Calculated properties

We ran rSCAN on tetragonal rubidium gallium copper arsenide RbGaCuAs2 (space group P-4m2) and found that its computed band gap is 0.00 eV.
When orthorhombic iron hafnium niobium oxide FeHf2NbO8 (space group Cmm2) is calculated with r2SCAN meta-GGA, the largest spin moment on one atom is 3.986 μB.
We ran EAM (force field) on orthorhombic intermetallic PtCu4 (space group Immm) (+1.6% (001) biaxial strain) (remark: doubtful: it relaxed to a cell whose proportions differ from the given one's by over 8%) and found that its energy relative to the unstrained cell is 4.436 meV/atom and its mean in-plane stress, positive in tension is 3.622 GPa.
When tetragonal intermetallic IrCo2Ga3 (space group P4/mmm) (pressure: 9 GPa) is calculated with vdW-DF-C09, the density of states within about 0.2 eV of the Fermi level is 0.457 states/eV per atom, the spin polarisation near the Fermi level is 13.38 % and the largest spin moment on one atom is 0.227 μB.
When Al3PAsSb (space group P3m1) is calculated with DFT (PBE) (remark: doubtful), the mean electron effective mass is 0.14 electron masses.
When rutile WO2 (space group P42/mnm) is calculated with DFT (PBEsol), the density is 10.87 g/cm³, the mean distance to the nearest neighbour is 1.967 Å, the lattice constant a is 4.965 Å, the lattice constant c is 2.674 Å and the mean distance from the W site to its 6 nearest neighbours is 2.017 Å. As measured, WO2 (P21/c) has a density of 11.05 g/cm³.
When SrAl2HfO6 (space group R32) is calculated with DFT (PBEsol) (remark: doubtful), the hole mass (harmonic mean over directions) is 1.041 m_e.
When monoclinic In4SeS3 (space group Pm) (sheared by +3.6% between the [001] and [010] axes) is calculated with WC (remark: doubtful: the k-points may have missed a band edge, or a crossing of bands), the mean electron effective mass is 0.31 electron masses.
We ran DFT (PBE) on hexagonal intermetallic WMoRu6 (space group P-6m2) (+2% strain along [0001], no Poisson relaxation) and found that its density of states within about 0.2 eV of the Fermi level is 1.085 states/eV per atom, its energy relative to the unstrained cell is 9.834 meV/atom and its uniaxial stress, positive in tension is 11.01 GPa.
When ScInS3 (space group P3m1) is calculated with PBE0, the computed band gap is 3.10 eV.
When trigonal ZrSi3C4 (space group P3m1) is calculated with DFT (PBEsol), the computed smallest direct gap is 1.170 eV.
We ran GFN1-xTB (tight binding) on Ti2SnMoS8 (space group C2/m) and found that its bulk modulus is 32 GPa.
When ScGaN2 (space group P4/mmm) is calculated with DFT-LDA, the elastic constant C44 is 158.3 GPa.
When a 2D sheet of Sb2OTe2 (-0.75% in-plane biaxial strain) is calculated with PBE+D3(BJ), the hole mass (harmonic mean over directions) is 0.461 m_e.
When rock-salt RbCl is calculated with r2SCAN meta-GGA, the melting point is 895.3 K. Experiment gives it a melting point of 715 °C, or 988 K.
When CaLi2 (space group I4/mmm) is calculated with PET-OMat-S (machine-learned potential), the formation energy is 0.01 eV per atom. As measured, CaLi2 (P63/mmc) has a formation enthalpy of -0.028 eV per atom (by solution calorimetry).